optB86b-vdW gives tetragonal MgNaN (space group P4/nmm) a total magnetic moment per atom of 0.00 μB/atom.

DFT-HSE06 gives Ag2Te (space group P4/nmm) (no spin) an average volume per atom of 30.2 A^3/atom. As measured, Ag2Te (P21/c) has a volume of 22.56 Å³/atom (297 K, diffraction).

r2SCAN+rVV10 predicts that orthorhombic Zn₈Sc₃Li (space group Pmmm) has a ΔH_f of -0.32 eV atom⁻¹.

DFT-PBEsol predicts that rhombohedral AlNa₂RbH₆ (space group R3) has a calculated lowest direct bandgap of 2.55 eV.

HSE06, on the structure from r2SCAN, of the electrons alone predicts that trigonal Be₂RbF₅ (space group P321) has a refractive index n (HSE06) of 1.336 and a HSE06 birefringence of 0.009. As measured, Be2RbF5 (phase not stated) has a refractive index of 1.332 (mean index).

DFT-r2SCAN gives cubic WKO₃ (space group Pm3̄m) a D_calc of 7.45 g/cc, a ΔE vs. competing phases of -18 meV atom⁻¹, an atomization energy per atom of 5.80 eV atom⁻¹ and a density of states at the Fermi level of 0.20 per eV per atom.

r2SCAN+rVV10 predicts that hexagonal AuLi₁₀N₃ (space group P6̄m2) has a total magnetic moment per atom of 0.00 μB/atom.

a learned potential, which relaxed it where DFT didn't gives CaY2Cu2 (space group Cmcm) a MLIP equilibrium volume V_0 of 26.15 A^3/atom, a formation energy from geometry optimization with a machine learning interatomic potential alone of -0.125 eV atom⁻¹ and an energy above the convex hull after relaxation with a machine-learned potential alone of 68 meV atom⁻¹.